Calculated properties

## TiHfLaKO6 [F-43m]
MACE-MPA-0 (machine-learned potential) results
formation enthalpy: -3.25 eV/atom

## PbCdTi2 [Pmmm]
PET-OMAD-S (machine-learned potential) results
remark: without LO-TO splitting
highest phonon wavenumber at q = 0 (without LO–TO splitting): 218 cm-1

## CsCl-type lithium auride [Pm-3m], +1% biaxial strain in the (111) plane
MACE-MPA-0 (machine-learned potential) results
volume: 15.6 Å3/atom

## Pt3Fe2 [R-3m], spins alternating (11-20) planes
PW91 results
N(E) within ~0.4 eV of E_F: 1.171 states/eV per atom
maximum local spin moment: 2.193 μ_B

## ordered Ge0.125Si0.875 [Pm]
GGA-PBEsol results
calculated VBM–CBM gap: 0.20 eV

## Zn3CaO4 [Pm]
MACE-MPA-0 (machine-learned potential) results
formation enthalpy: -1.89 eV/atom

## MnCdIn2Cl6 [R3]
GGA-PBEsol results
volume: 27.7 Å3/atom

## Si8C7Ge [Pm], -1% biaxial strain in the (001) plane
GGA-PBE results
volume: 11.4 Å3/atom

## iron [I4/mmm], -1.5% biaxial strain in the (001) plane
GGA-PBEsol results
calculated VBM–CBM gap: 0.00 eV
expt.: unstrained Fe (phase not stated): band gap 0 eV (a metal, no gap)

## In2NP [P3m1]
GGA-PBE results
N(E) within ~0.2 eV of E_F: 0.123 states/eV per atom

## La4O3Se3 [P2/m]
MACE-MPA-0 (machine-learned potential) results
lowest zone-center optical phonon frequency (negative if imaginary): -130.3 cm-1

## ordered Hf0.5Zr0.5SiO4 [Pm]
GGA-PBEsol results
remark: doubtful
electron band mass: 1.57 m0

## hexagonal zinc sulfide, +3% uniaxial strain along [1-100]
GLLB-SC results
reciprocal of the direction-averaged inverse hole effective mass: 0.550 m0
expt.: unstrained ZnS (P63mc): hole mass 0.49 m_e (in the basal plane, top)

## high-temperature hexagonal cesium copper trichloride [P6_3/mmc], on the lattice of CsCuBr3
GGA-PBEsol results
remark: doubtful
N(E) within ~0.2 eV of E_F: 0.861 states/eV per atom
spin polarization near the Fermi level: -97.30 %
maximum local spin moment: 0.523 μ_B
expt.: unstrained CsCuCl3 (hexagonal, P6122): ordered moment 0.58 μB (for Cu, 4.2 K)

## Cs2FBr [P4/mmm]
HSE06@PBE results
calculated min. direct gap: 5.843 eV

## TiV3O6 [R3], +1% biaxial strain in the (0001) plane
GGA-PBE results
remark: doubtful: it includes the strain energy of another functional's geometry
strain energy: -5.335 meV atom⁻¹